DFT results

Within HISS, the (101) Y₅NiAu₄ surface (P4/mmm) (film thickness 10.3 Å) is found to have a work function of 3.59 eV.
The V_Mg⁰ defect (next to 3 Se and 1 Te) in MgCd₃Se₂Te₂ (P3m1) (48-atom supercell) was studied in DFT-r2SCAN (remark: doubtful: the moment doesn't fit the electron count, so bands are partly filled on this k-mesh), where its net spin magnetisation per cell equals 1.117 μB and its maximum local spin moment equals 0.160 μB.
Ca₂LaIr (Pnma) was studied in SevenNet-0 (machine-learned potential), where its mean atomic volume equals 31.1 Å³/atom.
The Sn_Sb defect (next to 2 Ga and 2 In) in InGa₄P₂Sb₃ (Cm) (1 of 9 replaced) was studied in HISS, where its average DOS within approximately ±0.4 eV of the Fermi level equals 0.050 states/eV per atom.
Within DFT-r2SCAN, the Rh_Al defect (site 2 of 2) in monocalcium aluminate (P2₁/m) (1 of 8 replaced) is found to have a cell parameter a of 5.600 Å, a unit cell dimension b of 3.809 Å, a unit-cell parameter c of 7.080 Å, a ⟨d⟩ from the doped site to its 6 NNs of 2.012 Å and a relative change in mean atomic volume of 2.373 %.
Experiment gives NpP (Fm-3m) an ordered moment of 2.2 μB (for Np). Within r²SCAN-L, neptunium monophosphide (Fm3̄m) is found to have an average DOS within approximately ±0.4 eV of the Fermi level of 1.480 states/eV per atom, a spin polarization ratio near the Fermi energy of 71.20 % and a maximum local spin moment of 3.480 μB.
Within rVV10, Y₂O₂BrI (P4mm) is found to have a Hill-averaged shear modulus G_H of 24.87 GPa, a modulus of elasticity (Hill average) of 61.51 GPa, a second-order elastic constant C11 of 134.3 GPa, a second-order elastic constant C12 of 32.61 GPa and a second-order elastic constant C13 of 17.44 GPa.
Within DFT-HSE06, the (001) silver orthosilicate surface (P4₂/n) (film thickness 9.3 Å) is found to have a mean nearest-neighbour distance of 1.857 Å, a film thickness t from the outermost nuclear positions of 9.128 Å and a minimum interatomic distance of 1.612 Å.
Within DFT-HSE06, the Sc_Bi⁰ defect in Sc₄BiSe₃ (Pmmm) (32-atom supercell, elemental reference states) (remark: doubtful: it includes the strain energy of another functional's geometry) is found to have an E_f of 3.07 eV.
Within vdW-DF3-opt1, Na₄SnSe₄ (P4̄2₁c) is found to have a computed lowest direct bandgap of 1.452 eV.
Within DFT-PBEsol, Au₂CuAgS₈ (P2) is found to have a reflectance (589 nm) of 32.37 %, an extinction coefficient κ (λ = 589 nm) of 1.504, a refractive index at a wavelength of 193 nm of 1.867 and an extinction coefficient κ (λ = 193 nm) of 1.721.
Within DFT-r2SCAN, ScYAsSb (R3m) is found to have a cell parameter a of 4.120 Å, a unit-cell parameter c of 20.40 Å, a calculated density of 5.490 g/cm3, a mean nearest-neighbour distance of 2.861 Å and a mean Sb–neighbor distance (6 nearest neighbors) of 3.000 Å.